{"compound": "orthorhombic gallium(III) telluride (Ga2Te3)", "space_group": "Imm2", "method": "HSE06", "theoretical Eg (direct) [eV]": 1.18}
{"compound": "Cs2YScO4", "space_group": "Cmc21", "method": "PBE", "theoretical Eg (direct) [eV]": 2.97}
{"compound": "trigonal LiSnN", "space_group": "P3m1", "method": "HSE06", "theoretical Eg (direct) [eV]": 2.12}
{"compound": "triclinic CoGa3O6", "space_group": "P-1", "method": "r²SCAN+U", "theoretical Eg (direct) [eV]": 1.94}
{"compound": "trigonal Hf2AsON", "space_group": "P3m1", "method": "r²SCANh", "theoretical Eg (direct) [eV]": 1.61, "crystal density [g/cm3]": 10.55}
{"compound": "NaAsSe2", "space_group": "C2/c", "method": "HSE06", "theoretical Eg (direct) [eV]": 1.77, "experimental value": "NaAsSe2 (gamma, monoclinic Pc): band gap = 1.87 eV (powder, 300 K, diffuse reflectance)"}
{"compound": "trigonal Ag3InCl6", "space_group": "P-31c", "method": "HSE06", "theoretical Eg (direct) [eV]": 3.11}
{"compound": "monoclinic HgCd2O3", "space_group": "C2", "method": "HSE06", "theoretical Eg (direct) [eV]": 1.32}
{"compound": "trigonal Y2CuTe3Cl", "space_group": "P3m1", "method": "HSE06", "theoretical Eg (direct) [eV]": 1.77}
{"compound": "tetragonal potassium tetrafluorozincate (K2ZnF4)", "space_group": "I4/mmm", "method": "HSE06", "theoretical Eg (direct) [eV]": 7.97, "crystal density [g/cm3]": 3.33}
{"compound": "tetragonal ordered LiGa0.5Al0.5Se2", "space_group": "I-4", "method": "HSEsol", "theoretical Eg (direct) [eV]": 3.58, "crystal density [g/cm3]": 3.87, "decomposition energy ΔEd (compound minus competing phases) [meV atom⁻¹]": 1}
{"compound": "rhombohedral Li2TcCl6", "space_group": "R-3", "method": "HSE06", "theoretical Eg (direct) [eV]": 3.31}
{"compound": "monoclinic Sr3I6Br2", "space_group": "C2/m", "method": "HSE06", "theoretical Eg (direct) [eV]": 3.05, "crystal density [g/cm3]": 2.79, "decomposition energy ΔEd (compound minus competing phases) [meV atom⁻¹]": 20}
{"compound": "monoclinic LuPaSe4", "space_group": "P2/c", "method": "HSE06", "theoretical Eg (direct) [eV]": 2.24}
{"compound": "cubic Na4SiSe4", "space_group": "P-43n", "method": "r²SCANh", "theoretical Eg (direct) [eV]": 3.69, "theoretical Eg (with SOC) [eV]": 3.65, "crystal density [g/cm3]": 3.27, "decomposition energy ΔEd (compound minus competing phases) [meV atom⁻¹]": -21}
{"compound": "cubic KMnMoF6", "space_group": "F-43m", "method": "r2SCAN", "theoretical Eg (direct) [eV]": 3.30}
{"compound": "tetragonal BaY2MnS5", "space_group": "I4/mcm", "method": "r2SCAN", "theoretical Eg (direct) [eV]": 1.56}
{"compound": "trigonal bismuth oxysulfide (Bi2O2S)", "space_group": "P-3m1", "method": "HSE06", "theoretical Eg (direct) [eV]": 2.83}
{"compound": "Lu2NbO5(OH)", "space_group": "P2/c", "method": "r2SCAN", "theoretical Eg (direct) [eV]": 4.18}
{"compound": "rhombohedral TlSn2IrS6", "space_group": "R-3", "method": "HSE06", "theoretical Eg (direct) [eV]": 2.55}
{"compound": "tetragonal Na2BaSnS4", "space_group": "I-42m", "method": "HSE06", "theoretical Eg (direct) [eV]": 3.65, "experimental value": "Na2BaSnS4 (tetragonal, I-42d): band gap = 3.27 eV (single crystal)"}
{"compound": "KH3C2O6", "space_group": "R-3", "method": "HSE06", "theoretical Eg (direct) [eV]": 7.19}
{"compound": "CoCl2", "space_group": "P-3m1", "method": "HSE06", "theoretical Eg (direct) [eV]": 4.20, "experimental value": "CoCl2 (R-3m): optical gap = 3.35 eV (single crystal, charge-transfer absorption edge)"}
{"compound": "monoclinic Na2SrBi2O5", "space_group": "C2", "method": "r²SCAN+rVV10", "theoretical Eg (direct) [eV]": 3.07}